EuF3 (space group P63/m) by r²SCAN => net magnetic moment 1.50 μB per atom
HfVSi4C6 (space group Cm) by PBEsol => net magnetic moment 0.07 μB per atom
UPdBi2 (space group P4/nmm) by mBEEF => net magnetic moment 0.00 μB per atom
V2Cr2Al5 (space group Immm) by PBEsol => net magnetic moment 0.20 μB per atom
Ta2RuCo (space group P4/mmm), under an applied pressure of 4 GPa by PBEsol => net magnetic moment 0.00 μB per atom
NbVS2Se2 (space group P-3m1), ferromagnetically ordered by rVV10 => net magnetic moment 0.13 μB per atom
Tl6Fe2O5 (space group Cm), lattice fixed to that of K6Fe2O5 by r²SCAN => net magnetic moment 0.00 μB per atom
Fe7SnAl4 (space group P-3m1), on the lattice of Fe7GaAl4 by HISS => net magnetic moment 1.51 μB per atom
CaFeSi2 (space group Cmcm) by PBEsol => net magnetic moment 0.00 μB per atom
RbCrTe2 (space group C2/c) by r²SCAN => net magnetic moment 0.00 μB per atom
Mn2PdAl3 (space group P4/mmm), spins ferromagnetic by PBEsol => net magnetic moment 0.69 μB per atom
MnPt4Ni4 (space group I4/mmm) by PBEsol => net magnetic moment 0.73 μB per atom
YZrCo2 (space group P4/mmm) by rev-vdW-DF2+U (remark: doubtful) => net magnetic moment 0.21 μB per atom
Fe2WCSn (space group P4/mmm), (001) biaxial strain, ε = -1% by mBEEF => net magnetic moment 0.75 μB per atom
Ni2CoCuIn2 (space group P3m1), +1.5% biaxial strain in the (0001) plane by r²SCAN => net magnetic moment 0.28 μB per atom
MoAsF6 (space group R-3) by PBEsol => net magnetic moment 0.38 μB per atom
GdRu2Si2 (space group I4/mmm) by HSE06 => net magnetic moment 1.44 μB per atom [measured: saturation moment per atom = 1.4 μB (ThCr2Si2-type tetragonal, forced ferromagnetic, single crystal, 5 K, magnetization)]
Mn2Pd5Co (space group P3m1) by r²SCAN => net magnetic moment 1.41 μB per atom
Ru4Ir3RhCo2 (space group C2) by rMS-RPBEl => net magnetic moment 0.19 μB per atom
Ni2Mo3O8 (space group P63mc), (0001) biaxial strain, ε = +2% by r²SCAN (remark: doubtful: this method may have relaxed the cell to another structure than the given one) => net magnetic moment 0.31 μB per atom
Sc6IrCo5 (space group Cmmm), +1.5% uniaxial strain along [001] by HSE12s => net magnetic moment 0.15 μB per atom
TaMoFe4 (space group P-3m1) by PBEsol (remark: doubtful) => net magnetic moment 0.31 μB per atom
V2TiS4Se2 (space group P3m1) by rMS-RPBEl => net magnetic moment 0.21 μB per atom
Li5CoSeO2 (space group P4/mmm) by MS-PBEl => net magnetic moment 0.22 μB per atom